DFT results

Task: estimate the GGA-PBE result for cubic vanadium cobalt silicide (VCo2Si) (Fm-3m, no. 225).
Answer: a-axis length 5.683 Å, mass per unit volume 7.124 g/cm3 and mean nearest-neighbour (NN) spacing 2.461 Å
In the lab, VCo2Si (Fm-3m) shows a = 5.657 Å (Heusler).

Task: estimate the MACE-MPA-0 (machine-learned potential) result for tetragonal Mn-Ag-Cu compound Mn3Ag2Cu5 (P4/mmm, no. 123).
Answer: bulk modulus B0 104 GPa

Q: What does DFT-LDA give for TaMoSe4 (P-6m2) (-2.25% biaxial strain in the (0001) plane)?
A: The near-Fermi-level density of states (DOS, window half-width ≈ 0.2 eV) is 0.461 states/eV per atom.

Q: What does DFT-LDA give for tetragonal lead tin oxide (PbSnO3) (P4mm, no. 99)?
A: The V/N is 13.2 Å3/atom.
In experiments on PbSnO3 (Fd-3m), the volume is 15.39 Å³/atom (diffraction).

Task: estimate the WC result for hexagonal zirconium nitride (ZrN) (P6_3/mmc, no. 194) (-4.5% biaxial strain in the (0001) plane, other dimensions held).
Answer: lowest ω_opt(Γ) (< 0 if imaginary) 210.1 1/cm

Q: What does GGA-PBEsol give for tetragonal Ag-In-Sn compound Ag6InSn (P4/mmm, no. 123) (-3% biaxial strain in the (001) plane)?
A: The V/N is 17.6 Å3/atom.

Q: What does GGA-PBE give for monoclinic barium manganese copper phosphide (BaMnCu9P4) (C2/m, no. 12)?
A: The maximum local spin moment is 3.170 μB.

Task: estimate the GGA-PBE result for monoclinic copper scandium aluminum oxide (Cu2ScAlO4) (P2/m, no. 10).
Answer: V/N 11.7 Å3/atom

Task: estimate the GGA-PBE result for cubic Cs2FeCdC6N6 (Fm-3m, no. 225).
Answer: a-axis length 10.81 Å, mass per unit volume 3.101 g/cm3, mean nearest-neighbour (NN) spacing 1.629 Å, shortest Cs–neighbor distance in the first coordination shell 3.840 Å and maximum distance from Cs to its first-shell neighbors 3.910 Å

Q: What does PET-OMAD-S (machine-learned potential) give for rutile TiO2 (P42/mnm) (+2% uniaxial strain along [001], other dimensions held)?
A: The E_strained − E_unstrained is 5.861 meV per atom and the uniaxial stress (+ tensile, − compressive) is 8.974 GPa.

Task: estimate the GGA-PBE result for orthorhombic yttrium aluminum germanide (YAlGe) (Cmcm, no. 63).
Answer: V/N 20.5 Å3/atom
When YAlGe (Cmcm) is measured, the volume is 20.31 Å³/atom (diffraction).

Task: estimate the GGA-PBE result for rhombohedral HgSbS2 (R-3m, no. 166) (remark: doubtful).
Answer: c 20.45 Å

Task: estimate the GGA-PBEsol result for K2NiF4-type Sr2SnO4 (I4/mmm, no. 139) (-1% biaxial strain in the (001) plane).
Answer: conduction-band effective mass 0.35 m0

Task: estimate the GGA-PBE result for cubic Lu-Y-Os-Mg compound LuYOsMg (F-43m, no. 216) (remark: without LO-TO splitting).
Answer: highest phonon wavenumber at q = 0 (without LO–TO splitting) 275 1/cm

Task: estimate the GGA-PBE result for orthorhombic hafnium zirconium silicide (HfZrSi4) (F222, no. 22).
Answer: near-Fermi-level density of states (DOS, window half-width ≈ 0.2 eV) 0.326 states/eV per atom

Q: What does GGA-PBEsol give for trigonal AlB2N2P (P3m1, no. 156)?
A: The theoretical Eg^dir is 1.121 eV.